First-principles data

DFT-r2SCAN gives the (100) surface plane of YSc4N5 (yttrium scandium nitride) [No. 12] (slab thickness = 18.6 Å) a VBM depth below vacuum of 3.88 eV.

MGGAC gives Mg2GaPN4 [Pmn21] (remark: doubtful) an orientationally averaged effective hole mass (harmonic average) of 1.569 m_0.

DFT (LDA) predicts that substitutional Li on the Au site (LiAu) in Ti4AuC2As [No. 187] (1 out of 4) has a DOS near EF (about ±0.4 eV) of 0.700 states/eV per atom.

BEEF-vdW predicts that Zr2TiNbN4 (zirconium titanium niobium nitride) [No. 187] has a DOS near EF (about ±0.2 eV) of 0.431 states/eV per atom.

SevenNet-0 (machine-learned potential) gives the (100) surface of Mn3P [I-4] (8.8 Å film) a specific surface energy of 2.17 J m-2.

vdW-DF2 gives substitutional Bi on the Sb site (BiSb) (site 1 of 2) in In7P2As2Sb3 [No. 119] (1 out of 6) an energy of substitution of 0.31 eV.

Experiment gives PbFe0.5Nb0.5O3 (alloy, rhombohedral perovskite, R3) an ordered moment of 2.55 μB (polycrystal, for Fe, 4.2 K, neutron diffraction). HISS predicts that Pb2FeNbO6 (lead iron niobium oxide) [No. 38] (remark: not the ground state) has a max. atomic spin moment ms of 4.225 μB.

DFT-HSE06 gives Ba3SrSnS5 [Cm] a calculated energy gap of 2.34 eV.

BEEF-vdW gives a neutral Co monovacancy (VCo) in TiCo intermetallic [No. 62] (32-atom supercell, Co-rich conditions) (remark: doubtful: it includes the strain energy of another functional's geometry) a formation energy E_f of 1.58 eV.

DFT-r2SCAN gives a 2D form of Pb3CdSSe3 (remark: doubtful) a VBM depth below vacuum of 4.77 eV.

PET-OMat-S (machine-learned potential) gives substitutional Al on the Ge site (AlGe) (site 3 of 4) in SnGe4Si7 [No. 8] (1 out of 12) an energy of substitution of 0.40 eV.

MACE-MPA-0 (machine-learned potential) predicts that Ca6SnSiO2 [I4/mmm] has a Debye temperature ΘD from the average sound velocity of 437.1 K.

DFT-HSE06 predicts that the (110) surface of KIn2ClBr2 [I4/mmm] (9.6 Å film) has an E_vac − E_CBM of 2.26 eV.

Measurements on CdSiP2 (I-42d) find a band gap of 2.2 eV. RS-DDH gives CdSiP2 chalcopyrite a calculated largest spacing between adjacent energy levels near the Fermi level of 1.922 eV and a calculated energy gap between occupied and unoccupied states of 1.922 eV.

Experiment gives Zn0.75Mg0.25S (alloy, P63mc) a band gap of 3.95 eV (film, 300 K, optical transmission). DFT-r2SCAN predicts that substitutional P on the S site (PS) (site 7 of 8) in MgZn3S4 (magnesium zinc sulfide) [No. 156] (1 out of 24) has a calculated largest spacing between adjacent energy levels near the Fermi level of 2.331 eV and a calculated energy gap between occupied and unoccupied states of 0.000 eV.

DFT-PBEsol gives Ti2CAs [No. 194] a DOS near EF (about ±0.4 eV) of 0.535 states/eV per atom, a Hill shear modulus of 86.78 GPa, a Young's modulus E in the Hill approximation of 224.6 GPa, a single-crystal elastic constant C11 of 246.6 GPa, a single-crystal elastic constant C12 of 150.9 GPa and a single-crystal elastic constant C13 of 133.5 GPa.